First-principles data

r2SCAN run on Lu3AuN in Pnma, NM calculation finished: average volume per atom = 19.4 Å3/atom
r2SCAN run on Eu5Nb4O16(AsO4) in C2/c (remark: the magnetic order is undecided) finished: net magnetization = 1.00 μ_B/atom
PBE run on Se in C2/c finished: average volume per atom = 28.0 Å3/atom [expt.: Se (P21/c): volume = 30.28 Å³/atom (diffraction)]
r2SCAN run on Co4Si in P-3m1 finished: average volume per atom = 11.8 Å3/atom